DFT results

compound; symmetry; case; experimental value; functional; remark; average volume per atom [Å3/atom]
SrCu2F6; C2/m; -; -; DFT (PBEsol); -; 14.6
krypton; Fm-3m, no. 225; -; -; MACE-MPA-0+D3(BJ) (machine-learned potential); -; 49.0
YSc2InC; P4/mmm, no. 123; -; -; mBEEF; -; 20.6
CoCu2In4; R-3m, no. 166; -; -; r2SCAN meta-GGA; doubtful; 18.5
Co4NiCu3; R-3m, no. 166; -; -; EAM (force field); -; 11.3
scandium phosphide; P-6m2, no. 187; [11-20] axis strained uniaxially by +3%; unstrained ScP (Fm-3m): volume = 18.74 Å³/atom (diffraction); r2SCAN meta-GGA; -; 19.9
WMoS4; Pmma; -; -; HSE06+D3; -; 17.8
Rb3NiO2; P42/mnm; +1.5% uniaxial strain along [110]; -; SevenNet-0 (machine-learned potential); -; 25.5
t-selenium; -; -; volume = 26.10 Å³/atom (diffraction); DFT-LDA; doubtful: it relaxed to a cell whose proportions differ from the given one's by over 8%; 22.8
Y8Te3; R-3m, no. 166; -; -; PET-MAD-S 1.6 (machine-learned potential); -; 32.3
Sr2PtAuAl12; I4/mmm; -; -; mBEEF; -; 20.0
La2Ni4PdSi3; P-4m2, no. 115; -; -; r2SCAN meta-GGA; -; 16.4
Zr4S5Se2Te; P3m1, no. 156; -; -; r²SCAN+D3(BJ); -; 24.3
HfIr; P4/mmm, no. 123; -; -; BLYP; -; 18.2
Cd4HgSTe4; R3m, no. 160; -; -; r2SCAN meta-GGA; -; 33.2
CeCu3B2; P6/mmm; -; -; r2SCAN meta-GGA; -; 12.2
Ga3Al3P4Sb2; P3m1, no. 156; -; -; PBEsol+SOC; -; 23.0
ScNbMnFe; F-43m; -; -; DFT (PBEsol); -; 14.1
Ni; Fm-3m; -0.75% uniaxial strain along [111]; unstrained Ni (Fm-3m): volume = 10.94 Å³/atom (293 K, diffraction); TPSS; -; 10.4
SrInAgSSe2; Cmcm, no. 63; -; -; SevenNet-0 (machine-learned potential); -; 24.7
Xe; P63/mmc; at 8 GPa; -; r²SCAN+D3(BJ); -; 37.0
Ho2Mn5C4; Fmmm, no. 69; -; -; DFT (PBE); -; 11.1
Ta2Ir3Co3; P-6m2, no. 187; -; -; DFT (PBEsol); -; 13.3
La4AsTe3; Cmmm, no. 65; -; -; PET-MAD-S 1.6 (machine-learned potential); -; 32.9
Zr2SnSe6; P-31m, no. 162; -; -; optB88-vdW; -; 26.2
Fe6PtNi; Fm-3m, no. 225; (110) in-plane biaxial strain of +2.25%; -; MACE-MPA-0 (machine-learned potential); -; 12.5
Cd2Cu2PAs; P-6m2; -; -; PET-MAD-S 1.6 (machine-learned potential); -; 17.6
Co4Ni; Immm, no. 71; (100) in-plane biaxial strain of +2%; -; DFT (PBEsol); -; 10.6
Ca3NiMnO6; R-3c, no. 167; (11-20) in-plane biaxial strain of -3.6%; -; r2SCAN meta-GGA; not the ground state; 10.9
C10H6Ga2F4N4; C2/m; -; -; HSE06+D3; -; 12.2
Zn2SbNi3O8; R-3m, no. 166; -; -; PET-OMat-S (machine-learned potential); not the ground state; 11.1
Tl3NbO4; I-42m; -; -; DFT (PBEsol); -; 22.1